Computed values

In₂SeS (space group P-6m2, no. 187) by PBE+D3(BJ) -> K0 28 GPa
magnesium metagermanate (MgGeO₃) (space group C2/m, no. 12), biaxially strained by +1.5% in the (001) plane by GGA-PBEsol -> energy relative to the unstrained structure 2.175 meV atom⁻¹, ⟨σ∥⟩ (tension positive) 2.259 GPa
TiSnPb₂O₆ (space group P4mm, no. 99), biaxially strained by -4.5% in the (001) plane by HSEsol -> computed band gap 2.9 eV
paraelectric LN, biaxially strained by +1% in the (0001) plane by GGA-PBE -> ε⊥ (normal to the (0001) plane) -0.712 %
CuNiCo (space group I4mm, no. 107), ε_[110] = -1%, uniaxial by GGA-PBEsol -> unit-cell parameter a 2.457 angstrom, cell parameter along the c axis 10.62 angstrom, mass density 9.386 g/cm3, mean NN distance 2.421 angstrom, shortest Cu nearest-neighbour distance 2.457 angstrom, distance from copper to the furthest atom in its first coordination sphere 2.528 angstrom
Ge2Sb2Se2Te3 (space group Cm) by r²SCAN -> unit-cell parameter a 13.52 angstrom, b 5.910 angstrom, cell parameter along the c axis 9.621 angstrom, mass density 5.629 g/cm3, mean NN distance 2.715 angstrom, lattice angle β of the conventional cell 134.5 degrees
SnGeSi₂O₈ (space group Pm, no. 6), (100) in-plane biaxial strain of -2.25%, no out-of-plane cell relaxation by SevenNet-l3i5 (machine-learned potential) -> energy relative to the unstrained structure 18.61 meV atom⁻¹, ⟨σ∥⟩ (tension positive) -14.67 GPa
Nb₂TaP₃ (space group P-3m1, no. 164) by SevenNet-0 (machine-learned potential) -> ΔEf -0.9 eV/atom
MgPb₂S₂Se (space group P-3m1, no. 164), biaxially strained by +2% in the (0001) plane by GGA-PBEsol -> unit-cell parameter a 4.114 angstrom, cell parameter along the c axis 9.905 angstrom, mass density 6.654 g/cm3, mean NN distance 2.851 angstrom, shortest Pb nearest-neighbour distance 2.965 angstrom, distance from lead to the furthest atom in its first coordination sphere 3.011 angstrom
scandium niobate (ScNbO₄) (space group P-4m2, no. 115), under 2 GPa pressure by DFT-LDA (remark: doubtful) -> effective mass of electrons 0.57 m_e
La2CoNiBi (space group Pbam) by GGA-PBE -> ΔEf -0.4 eV/atom
Mg3Zn3In4N8 (space group C2) by r²SCAN -> directional harmonic mean hole mass ⟨1/mh*⟩⁻¹ 0.190 m_e
MoWSe₃Te (space group P3m1, no. 156) by DFT-LDA -> computed band gap 0.7 eV
SnFePb₂O₆ (space group P4/mmm, no. 123) by DFT-LDA (remark: doubtful) -> near-Fermi-level density of states (DOS, window half-width ≈ 0.2 eV) 0.105 states/eV per atom, spin polarization around the Fermi energy -17.15 %
Ni₂Pd₃Co (space group Amm2, no. 38), biaxially strained by +2% in the (001) plane by GGA-PBEsol -> distance from palladium to the furthest atom in its first coordination sphere 2.700 angstrom, ε⊥ (normal to the (001) plane) -1.830 %
PbMgFe₄ (space group P-6m2, no. 187), under 10 GPa pressure by GGA-PBEsol -> magnetic moment 1.5 μ_B/atom
Mn₂CaSe₃ (space group P-3m1, no. 164) by PET-OMat-S (machine-learned potential) (remark: not the ground state) -> cell volume per atom 22 Å³/atom
alpha-lead(II) fluoride by HSE -> computed band gap 5.7 eV; vs measured: PbF2 (CaF2 type, Fm-3m): band gap = 5.0 eV (approximate)
Pb₂AlLiO₆ (space group Pmm2, no. 25) by GGA-PBE -> ΔEf -1.3 eV/atom
GeSiO₄ (space group P-42₁m, no. 113), at the lattice parameters of SnSiO₄ by GGA-PBE (remark: without LO-TO splitting) -> highest Γ-point phonon frequency 699 cm-1
PbSnF2I2 (space group P4mm) by GGA-PBE -> directional harmonic mean hole mass ⟨1/mh*⟩⁻¹ 1.348 m_e
TiZrBa₂O₆ (space group Pmm2, no. 25), ε_[100] = -1.6%, uniaxial by PET-OMat-S (machine-learned potential) -> energy relative to the unstrained structure 2.782 meV atom⁻¹, uniaxial stress (tension positive) -3.863 GPa
SiSn (space group P6₃/mmc, no. 194) by optB88-vdW (remark: doubtful: it includes the strain energy of another functional's geometry) -> E − E(P2/c) 96.17 meV atom⁻¹
rhombohedral tungsten disulphide, strained +3.6% in shear between [1-100] and [0001] by PBE+D3(BJ) -> computed minimum direct band gap 1.895 eV; vs measured: unstrained WS2 (3R, R3m): smallest direct gap = 2.06 eV (77 K, A exciton transition energy, exciton binding not added)
Cd2InSbO2 (space group I4/mmm) by GGA-PBE (remark: doubtful: it includes the strain energy of another functional's geometry) -> ΔEf -0.5 eV/atom
rock-salt InSb (space group Fm-3m), +1.5% biaxial strain in the (001) plane by GGA-PBEsol -> near-Fermi-level density of states (DOS, window half-width ≈ 0.2 eV) 0.632 states/eV per atom, mean carrier speed at the Fermi energy 9.969 10⁵ m/s, ⟨σ∥⟩ (tension positive) 1.657 GPa
ZnHgS₂ (space group P3m1, no. 156), ε_[0001] = -1.6%, uniaxial by PW91 -> lowest Γ-point phonon frequency excluding acoustic modes (imaginary reported as negative) 34.79 cm-1
zinc-blende CdTe (space group F-43m), +1.2% biaxial strain in the (001) plane by PBE+D3(BJ) -> cell volume per atom 35 Å³/atom; vs measured: unstrained CdTe (F-43m): volume = 34.01 Å³/atom (diffraction)
layered perovskite TiLaKO₄ by DFT-LDA (remark: doubtful: it includes the strain energy of another functional's geometry) -> ΔEf -3.3 eV/atom
ZrHfSe₄, ultrathin sheet, uniaxial strain εxx = +1.5%, x ∥ shortest lattice vector by GGA-PBE -> computed minimum direct band gap 0.481 eV
Cr₂Mo₅ (space group Fmmm, no. 69) by GGA-PBE -> near-Fermi-level density of states (DOS, window half-width ≈ 0.2 eV) 0.734 states/eV per atom
W₂TaO₈ (space group Amm2, no. 38), ε_[010] = -0.8%, uniaxial by GGA-PBEsol -> cell volume per atom 12 Å³/atom